| Crystal | Space group | Case | Method | Result | experiment |
|---|---|---|---|---|---|
| Sc2AlN3 | C2/m | (001) surface, 17.7 Å film | LAK | CBM depth below vacuum 2.6 eV | - |
| face-centered cubic copper | - | (001) surface, 21.7 Å thick layer | EAM (force field) | surface energy σ 1.3 J/m^2 | Cu (Fm-3m): mean surface energy 1.725 J/m² (crystal-vapour) |
| Li (lithium) | No. 225 | - | WC | density of states within about 0.4 eV of the Fermi energy 0.491 states/eV per atom; unscreened plasma energy averaged over polarisation directions 6.684 eV; ρ0λ averaged over transport directions 9.310 10⁻¹⁶ Ω m² | Li (Im-3m): plasma energy 6.4 eV (Drude fit to optical data) |
| RuGe | Pm-3m | (110) surface, 17.2 Å film | DFT-HSE06 | calculated E_gap 0.0 eV | bulk RuGe (B20 cubic, P213): band gap 0.15 eV (ceramic, electrical resistivity) |